- CdI2-type palladium ditelluride: LDA lattice constant a 4.010 Å, lattice constant c 5.037 Å [expt.: a = 4.037, c = 5.126 Å (Cd(OH)2 type, 293 K, X-ray powder diffraction)]
- silver aluminum telluride (space group I-42d, #122): optB88-vdW computed least direct gap 1.01 eV [expt.: band gap = 2.35 eV]
- rock-salt scandium nitride: HSEsol volume 11.1 Å³ per atom [expt.: volume = 10.94 Å³/atom (diffraction)]
- lithium fluoride (space group Fm-3m, #225): r2SCANh static permittivity 8.4 [expt.: static permittivity = 9.3 (NaCl structure, single crystal, 298 K)]